Simulation summary

Task: estimate the DFT-PBE result for rhombohedral CoCu [R-3m] (under 12 GPa pressure).
Answer: DOS(EF) 0.968 states/eV per atom, average vF 3.622 10⁵ m/s, spin polarization near the Fermi level -64.32 % and maximum local spin moment 1.527 μ_B

Task: estimate the DFT (r2SCAN) result for a sheet of In2TeSe (+0.75% biaxial strain in its plane).
Answer: lowest ω_opt(Γ) (< 0 if imaginary) 35.41 1/cm

Q: What does DFT (r2SCAN) give for hexagonal dinickel germanide [P63/mmc] (under 15 GPa pressure)?
A: The density of states within about 0.2 eV of the Fermi energy is 0.539 states/eV per atom.

Q: What does DFT-PBEsol give for Ni6Si2Ge [P-6] (at 10 GPa)?
A: The density of states within about 0.2 eV of the Fermi energy is 0.381 states/eV per atom.

Q: What does DFT (LDA) give for tetragonal BaP2Pd2 [P4/mmm]?
A: The density of states within about 0.2 eV of the Fermi energy is 0.334 states/eV per atom.

Task: estimate the mBJ result for monoclinic Al3InN4 [Cm] (uniaxial strain ∥ [010]: +0.75%).
Answer: theoretical min. direct gap 3.250 eV

Q: What does HSE06@PBE give for monoclinic Mo3S6Se2W [Cm]?
A: The theoretical min. direct gap is 1.987 eV.

Q: What does GW (G0W0 from PBE) give for A-lanthanum sesquioxide (-2.4% (0001) biaxial strain, out-of-plane dimension fixed)?
A: The theoretical bandgap energy is 5.72 eV.
As measured, unstrained La2O3 (P-3m1) has a band gap of 5.5 eV (optical edge).

Task: estimate the DFT-PBEsol result for orthorhombic IrPt7 [Cmmm] (under biaxial strain of -0.5% in the (001) plane).
Answer: lattice parameter a 5.504 angstrom, cell length b 10.99 angstrom, c 3.931 angstrom, ρ_calc 21.76 g/cc, nearest-neighbor distance averaged over all atoms 2.728 angstrom and shortest Pt–neighbor distance in the first coordination shell 2.720 angstrom

Task: estimate the PET-OMAD-S (machine-learned potential) result for LuLaIr6B4 [P6/mmm].
Answer: heat of formation -0.62 eV/atom

Q: What does MACE-MPA-0 (machine-learned potential) give for cubic tellurium [Pm-3m] (under biaxial strain of +0.75% in the (110) plane)?
A: The E_strained − E_unstrained is 0.512 meV per atom and the mean in-plane stress σ∥ (positive = tensile) is 0.336 GPa.

Q: What does DFT-PBE give for hexagonal CNa6O [P-6m2]?
A: The heat of formation is 0.16 eV/atom.